Calculated properties

We ran DFT-PBE on HfWO5 (space group I4mm) (remark: without LO-TO splitting) and found that its highest Γ-point phonon frequency is 1002 cm⁻¹.
When rock-salt ScN (space group Fm-3m) (+1% biaxial strain in the (001) plane) is calculated with DFT-PBEsol (remark: without LO-TO splitting), the highest Γ-point phonon frequency is 328 cm⁻¹. As measured, ScN (Fm-3m) has a highest zone-centre phonon of 340.7 cm⁻¹ (film, spectroscopic ellipsometry).
When tetragonal BaTiO3 (space group P4mm) is calculated with DFT-PBEsol (remark: without LO-TO splitting), the highest Γ-point phonon frequency is 518 cm⁻¹. As measured, BaTiO3 (P4mm) has a highest zone-centre phonon of 515 cm⁻¹ (single crystal, Raman).
We ran DFT-PBE on Y2GeHfO7 (space group Cm, no. 8) (remark: without LO-TO splitting) and found that its highest Γ-point phonon frequency is 863 cm⁻¹.
When 4H-Si (space group P6_3/mmc, no. 194) is calculated with SevenNet-0 (machine-learned potential) (remark: without LO-TO splitting), the highest Γ-point phonon frequency is 415 cm⁻¹. In experiments on Si (diamond cubic, Fd-3m), the highest zone-centre phonon is 520 cm⁻¹ (single crystal, micro-Raman).
When SnC7 (space group P-43m, no. 215) is calculated with DFT-r2SCAN (remark: without LO-TO splitting), the highest Γ-point phonon frequency is 1197 cm⁻¹.
We ran DFT-PBE on ordered AlP0.75As0.25 (space group Amm2, no. 38) (remark: without LO-TO splitting) and found that its highest Γ-point phonon frequency is 421 cm⁻¹.
When Mo3SiC4 (space group P-43m) is calculated with PET-OMat-S (machine-learned potential) (remark: without LO-TO splitting), the highest Γ-point phonon frequency is 690 cm⁻¹.
When ordered Si0.625Ge0.375 (space group P-43m, no. 215) is calculated with DFT-r2SCAN (remark: without LO-TO splitting), the highest Γ-point phonon frequency is 474 cm⁻¹.
When HgZnS2 (space group R3m) (at 6 GPa) is calculated with DFT-PBE (remark: without LO-TO splitting), the highest Γ-point phonon frequency is 347 cm⁻¹.
We ran DFT-PBE on Rb5Cl4I (space group P4/mmm) (remark: without LO-TO splitting) and found that its highest Γ-point phonon frequency is 153 cm⁻¹.
We ran SevenNet-0 (machine-learned potential) on LuYAl2O6 (space group P-3m1) (remark: without LO-TO splitting) and found that its highest Γ-point phonon frequency is 820 cm⁻¹.